compound & space group & system & functional & remark & result & expt. \\
\hline
RbAuF6 & R-3 & - & DFT-PBEsol & - & average volume per atom 16.5 Å3/atom & - \\
ordered Cs$_{0.5}$K$_{0.5}$CdP & P$\bar{3}$m1, #164 & - & PET-OMat-S (machine-learned potential) & - & elastic modulus C$_{44}$ 11.25 GPa; Poisson's ratio (Voigt–Reuss–Hill average) 0.235; polycrystalline P-wave velocity 3.533 km/s; polycrystalline shear wave velocity 2.079 km/s; Θ$_{D}$ (elastic) 217.7 K & - \\
BeS (beryllium sulphide) & P4/nmm, #129 & - & SCAN+rVV10 & - & average volume per atom 15.9 Å3/atom & - \\
Ta4W & I4/m & - & HSE12s & - & average volume per atom 17.6 Å3/atom & - \\
NiCu3 & I4/mmm & - & DFT-HSE06 & doubtful: it includes the strain energy of another functional's geometry & formation energy from the elements 0.07 eV/atom & - \\
Ba$_{3}$Au$_{2}$Zn$_{2}$As$_{4}$ & P$\bar{3}$m1, #164 & uniaxial strain ∥ [1$\bar{1}$00]: +3%, transverse dimensions constant & DFT-r2SCAN & - & ΔE vs. the undeformed cell 7.415 meV/atom; uniaxial stress σ (positive in tension) 2.958 GPa & - \\
NiAuCu$_{2}$ & R3m, #160 & - & N12 & - & formation energy from the elements 0.09 eV/atom & - \\
ZrSSe & Pnma & - & DFT-PBEsol & - & computed lowest direct bandgap 0.640 eV & - \\
ScPdF$_{6}$ & P$\bar{1}$, #2 & - & DFT-HSE06 & - & computed bandgap 0.00 eV & - \\
LaSbO$_{4}$ (lanthanum orthoantimonate) & I4$_{1}$/a, #88 & - & SevenNet-l3i5 (machine-learned potential) & - & min. optical phonon freq. at Γ (imag. as negative) 77.86 cm-1 & - \\
ordered Mg$_{0.2}$Hg$_{0.8}$Se$_{0.2}$Te$_{0.8}$ & Imm2, #44 & - & DFT-r2SCAN & without LO-TO splitting & maximum zone-center phonon frequency (no LO-TO splitting) 265 cm-1 & - \\
ordered Cd$_{0.4}$Zn$_{0.6}$S$_{0.4}$Se$_{0.6}$ & Imm2, #44 & -0.75% uniaxial strain parallel to [010] & DFT-r2SCAN & without LO-TO splitting & maximum zone-center phonon frequency (no LO-TO splitting) 303 cm-1 & - \\
CaPdTe & I41md & - & DFT-r2SCAN & - & min. optical phonon freq. at Γ (imag. as negative) 34.40 cm-1 & - \\
Hf$_{3}$PtS$_{3}$Se$_{5}$ & P3m1, #156 & +2% equibiaxial strain in (0001) & DFT-HSE06 & - & computed lowest direct bandgap 1.590 eV & - \\
Cu$_{4}$InSn & F$\bar{4}$3m, #216 & - & PET-MAD-S 1.6 (machine-learned potential) & - & VRH shear modulus G 30.20 GPa; Hill Young's modulus E$_{H}$ 82.01 GPa; elastic modulus C$_{11}$ 120.0 GPa; elastic modulus C$_{12}$ 84.33 GPa; elastic modulus C$_{44}$ 42.96 GPa; Poisson's ratio (Voigt–Reuss–Hill average) 0.358 & - \\
FeCr$_{2}$S$_{4}$ (iron chromium sulfide) & C2/m, #12 & -2.4% equibiaxial strain in (001) & DFT-PBEsol & - & average volume per atom 12.4 Å3/atom & unstrained FeCr2S4 (Fd-3m): volume 17.83 Å³/atom (diffraction) \\
CaZn$_{4}$O$_{5}$ & I4/mmm, #139 & - & MACE-MPA-0 (machine-learned potential) & - & elastic modulus C$_{44}$ 69.94 GPa; Poisson's ratio (Voigt–Reuss–Hill average) 0.308; polycrystalline P-wave velocity 6.235 km/s; polycrystalline shear wave velocity 3.283 km/s; Θ$_{D}$ (elastic) 490.1 K & - \\
SrNi$_{2}$F$_{6}$ & P$\bar{3}$1m, #162 & - & r2SCAN0 & - & computed bandgap 7.84 eV & - \\
ordered Rb$_{2}$S$_{0.5}$Se$_{0.5}$ & P4/mmm, #123 & - & DD-RSH-CAM & - & computed lowest direct bandgap 3.959 eV & - \\
Sc$_{4}$As$_{3}$S & Cmmm, #65 & - & HISS & - & bulk modulus K 99 GPa & - \\
CaRhZn2 & R3m & - & PET-MAD-S 1.6 (machine-learned potential) & - & formation energy from the elements -0.43 eV/atom & - \\
ordered Mg$_{0.5}$Hg$_{0.5}$Se & Pmn2$_{1}$, #31 & - & AM05 & - & computed bandgap 0.43 eV & - \\
ordered In$_{0.2}$Ga$_{0.8}$As$_{0.2}$P$_{0.8}$ & R3m, #160 & - & DFT-r2SCAN & - & average volume per atom 21.8 Å3/atom & - \\
SrZrPd$_{2}$ & P4/mmm, #123 & -1% equibiaxial strain in (001) & DFT-HSE06 & - & computed bandgap 0.00 eV & - \\